Simulation summary

hexagonal BN (P-6m2) by GLLB-SC → computed direct band gap 7.544 eV [measured: BN (hexagonal (h-BN), P63/mmc): smallest direct gap = 6.45 eV (film, doped, 300 K, photocurrent excitation spectroscopy)]
(11-20) rhombohedral Ga2NP surface (R3m), thickness t = 7.1 Å by PBE → γ_surf 0.4 J/m2